Sc₂InN₃ in Immm, S substitutional on N (S_N) (site 1 of 2), 1 in 15; PBE (remark: doubtful: it includes the strain energy of another functional's geometry); substitution energy E_sub 1.24 eV
Th3Rh3Al2Ga in Amm2; PET-MAD-S 1.6 (machine-learned potential); ΔE_f -0.98 eV/atom
CoAuAs₂S₂ (100) in P2₁, 5.9 Å film; PBEsol; ionization energy 4.64 eV
NaLaTi₂O₆ in Cmmm; PBE; cell parameter a 7.771 Å; unit cell dimension b 7.775 Å; c-axis length 3.929 Å; ρ 4.948 g/cm³; average nearest-neighbor distance ⟨d_NN⟩ 2.086 Å; mean interatomic distance between titanium and its 6 nearest neighbouring atoms 1.962 Å
Ba2ZrTiO6 in P4/mmm; HSE06; theoretical bandgap energy 3.70 eV; vs experiment: Ba2ZrTiO6 (alloy, Pm-3m): band gap = 3.3 eV (diffuse reflectance)
trigonal Te (0001), 11.9 Å film; PBE; CBM depth below vacuum 5.29 eV; vs experiment: Te (P3121): electron affinity = 4.6 eV
2H-WS₂, nanosheet, 4 layers; LDA; theoretical smallest valence-to-conduction band gap at the same k-point 1.935 eV; vs experiment: bulk WS2 (P63/mmc): smallest direct gap = 1.98 eV (300 K, A exciton transition energy, exciton binding not added)
MoSi₅C₆ in Cm, N substitutional on C (N_C) (site 6 of 6), 1 in 18; r2SCAN; cell parameter a 10.35 Å; unit cell dimension b 3.079 Å; c-axis length 8.998 Å; mean dopant-site bond length (CN = 4) 1.917 Å; relative change in mean atomic volume -0.349 %
GaAlNP (112̄0) in P3m1, 6.9 Å film; r2SCAN; CBM depth below vacuum 3.48 eV
Hg₂SSe in P3m1, Bi substitutional on S (Bi_S) (site 1 of 2), 1 in 8; r2SCAN; cell parameter a 4.296 Å; c-axis length 14.24 Å; mean dopant-site bond length (CN = 4) 2.801 Å; relative change in mean atomic volume 2.410 %
wurtzite-derived MgGeN₂ (100), 13.7 Å film; PBE0@PBE; theoretical smallest valence-to-conduction band gap at the same k-point 3.465 eV; vs experiment: MgGeN2 (Pna21): band gap = 4.28 eV (film, optical transmittance)
Ag₄WO₄ (001) in I4/mmm, 4.8 Å film; revTPSS (remark: doubtful: it includes the strain energy of another functional's geometry); specific surface energy 0.29 J/m^2